Simulation summary

PBE predicts that orthorhombic GaInSbAs (I2$_{1}$2$_{1}$2$_{1}$) has a ρ of 5.324 g/cm3, an average nearest-neighbor distance of 2.614 Å, an a-axis lattice constant of 6.204 Å, a b-axis length of 6.205 Å, a lattice constant c of 12.35 Å and a mean bond length between the Sb site and its 4 nearest neighbours of 2.747 Å.
In experiments on unstrained ZnGa2Se4 (I-4), the band gap is 2.47 eV (powder, 295 K, diffuse reflectance). r²SCAN predicts that tetragonal ZnGa$_{2}$Se$_{4}$ (zinc gallium selenide) (I-4) (at the lattice parameters of CdGa$_{2}$Se$_{4}$) has a calculated VBM–CBM gap of 1.66 eV.
PBEsol predicts that tetragonal FeCdTe$_{2}$ (P-4m2) ((001) plane strained biaxially by +3%, remaining dimensions unchanged) has a calculated VBM–CBM gap of 0.00 eV.
AM05 gives monoclinic Si$_{2}$GeP$_{4}$ (P2$_{1}$/m) (uniaxial [001] strain of +1.5%) a calculated VBM–CBM gap of 0.00 eV.
PBE predicts that monoclinic ordered Ge$_{0.5}$Si$_{0.5}$O$_{2}$ (C2) ((001) plane strained biaxially by +1.6%, remaining dimensions unchanged) has a strain energy E$_{s}$ of 1.848 meV/atom and a mean in-plane stress (negative in compression) of 1.127 GPa.
PBEsol gives monoclinic W$_{2}$ZnMgO$_{8}$ (P2) a calculated lowest direct band-gap energy E$_{dir}$ of 3.131 eV.
PET-OMAD-S (machine-learned potential) gives trigonal Zn$_{2}$Cd$_{4}$S$_{3}$Se$_{3}$ (P3m1) a compression modulus of 58 GPa.
HSE06@PBE gives tetragonal zirconium oxysulfide (P4/nmm) a calculated VBM–CBM gap of 1.77 eV.